First-principles data

With GFN1-xTB (tight binding), we obtain for Ti9O17 in P-1 (+1% biaxial strain in the (010) plane) a V/N of 9 A^3/atom. Experimentally, unstrained Ti9O17 (P-1) has a volume of 10.45 Å³/atom (diffraction). With r²SCAN, we obtain for YRu2Cu3 in P6/mmm a V/N of 15 A^3/atom. With r²SCAN, we obtain for SnZnCu2S4 in Ama2 a V/N of 20 A^3/atom. In the lab, SnZnCu2S4 (I-4) shows a volume of 20.02 Å³/atom (293 K, diffraction). With MEAM (force field), we obtain for CoMn in R-3m (remark: not the ground state) a V/N of 12 A^3/atom. Calculations on InPd8 in I4/mmm with DFT-LDA yield a V/N of 15 A^3/atom. Calculations on VMgO3 in R-3 (ferromagnetic (10-10) planes stacked antiferromagnetically) with r²SCAN yield a V/N of 10 A^3/atom. As measured, VMgO3 (Cmmm) has a volume of 13.88 Å³/atom (diffraction). Calculations on BaZnIn6 in P4/mmm with PET-MAD-S 1.6 (machine-learned potential) yield a V/N of 28 A^3/atom. Calculations on La2HfSn2 in Immm with r²SCAN+D3(BJ)-ATM yield a V/N of 30 A^3/atom. With MACE-MPA-0 (machine-learned potential), we obtain for PbSnAlLiO6 in R3 a V/N of 12 A^3/atom. Calculations on CuCoBa4Si6 in Fmm2 with HSE (remark: doubtful) yield a V/N of 25 A^3/atom. With r²SCAN, we obtain for AlRu5Mo4 in P4/mmm a V/N of 14 A^3/atom. Calculations on C3H7NO2 in P-1 with rVV10 yield a V/N of 9 A^3/atom. Experiment gives C3H7NO2 (P-1) a volume of 9.91 Å³/atom (diffraction). With GGA-PBEsol, we obtain for IrCs4S4 in C2/m (remark: not the ground state) a V/N of 34 A^3/atom. Calculations on Fe4Au2Pt in Cmmm with PET-OMat-S (machine-learned potential) yield a V/N of 15 A^3/atom. Calculations on Y4AsP2Se in P2/m with GGA-PBEsol yield a V/N of 23 A^3/atom. With optB88-vdW, we obtain for PtS2F2 in C2/m (under 4.5 GPa) a V/N of 17 A^3/atom.